Compound & Space group & Case & Method & Remark & Volume [Å³ per atom] & observed \\
\hline
CuYSe2 & P3m1 & - & PET-OMat-S (machine-learned potential) & doubtful: it relaxed to a cell whose proportions differ from the given one's by over 8% & 30 & - \\
LaSi$_2$ & #186 & - & optB88-vdW & - & 23 & - \\
Al$_2$Ru & #139 & +2.25% strain applied along the [001] axis & PBEsol & - & 14 & - \\
Rh$_2$Sc$_3$ & #164 & - & PBEsol & - & 19 & - \\
Ga2GeS & I-42d & at 4 GPa & r2SCAN & - & 21 & - \\
CuLuO$_2$ & #194 & - & PET-OMat-S+D3(BJ) (machine-learned potential) & - & 14 & - \\
Cd$_2$Mg$_5$O$_7$ & #160 & - & MACE-MPA-0+D3(BJ) (machine-learned potential) & - & 13 & - \\
Ag$_2$BeSe$_4$Sn & #82 & - & PBEsol & - & 24 & - \\
GeOTi$_2$ & #160 & - & N12 & - & 12 & - \\
AsLiNaRb & #160 & - & r2SCAN & - & 30 & - \\
CuNb2Sb3 & P-4m2 & -1.5% uniaxial strain along [001] & PBEsol & - & 19 & - \\
LiMgRbSe$_2$ & #119 & - & r2SCAN+D3(BJ)-ATM & - & 26 & - \\
CoNiS$_2$ & #115 & - & rVV10 & - & 17 & - \\
Mg2Cd3Se3Te2 & R3m & -3.6% uniaxial strain along [0001] & HSE06 & - & 30 & - \\
B1 NSc & - & - & r2SCAN & - & 11 & volume 10.94 Å³/atom (diffraction) \\
C54 NbSi$_2$ & - & - & HISS & - & 14 & NbSi2 (P6222): volume 14.60 Å³/atom (diffraction) \\
AlNb & #194 & - & vdW-DF2 & - & 18 & - \\
InO$_6$Sc$_3$Y$_2$ & #12 & - & HSE06 & - & 16 & - \\
PtSi & #129 & - & r2SCAN & - & 15 & PtSi (Pnma): volume 14.79 Å³/atom (diffraction) \\
AgF$_6$Na & #148 & - & PBEsol & doubtful: two programs disagree under PBEsol & 15 & - \\
BCl & P42/nmc & at 1 GPa & r2SCAN+D3(BJ) & - & 20 & BCl (P42/nmc) at ambient pressure: volume 22.29 Å³/atom (diffraction) \\
wurtzite BeO & - & -1% biaxial strain parallel to (10-10) & rMS-RPBEl & - & 7 & unstrained BeO (P63mc): volume 6.90 Å³/atom (diffraction) \\
BaNa$_2$Se$_4$Si & #121 & - & PET-OMAD-S+D3(BJ) (machine-learned potential) & - & 26 & - \\
MoNbRhTa & #99 & - & optB88-vdW & - & 16 & - \\